DFT results

| Compound | Symmetry | observed | Theory | Band gap by QSGW with the vertex [eV] | Least direct gap by QSGW with the vertex [eV] |
|---|---|---|---|---|---|
| cubic BaO3Sn | Pm-3m, No. 221 | band gap 2.95 eV (cubic perovskite, single crystal, optical transmission), smallest direct gap 3.57 eV (cubic perovskite, single crystal, 300 K, STEM-EELS) | QSGW with the vertex | 3.82 | 4.22 |
| pyrite-type MgTe2 | - | - | QSGW with the vertex | 2.21 | 2.24 |
| B1 MgTe | - | MgTe (F-43m): band gap 3.5 eV (quoted in the Experimental column of Table 1); MgTe (zincblende, F-43m): band gap 3.4 eV (direct, low temperature) | QSGW with the vertex | 1.64 | 3.51 |
| Hg4MoO5 | P2/c, No. 13 | - | QSGW with the vertex | 2.47 | 2.83 |
| O4SeTe | P4_2/m, No. 84 | - | QSGW with the vertex | 6.16 | 6.22 |
| chalcopyrite-type BeP2Si | - | - | QSGW with the vertex | 2.17 | 2.17 |
| SiTeSe | C2/m | - | QSGW with the vertex | 2.18 | 2.45 |
| BCLi | P6_3/mmc, No. 194 | - | QSGW with the vertex | 1.86 | 2.18 |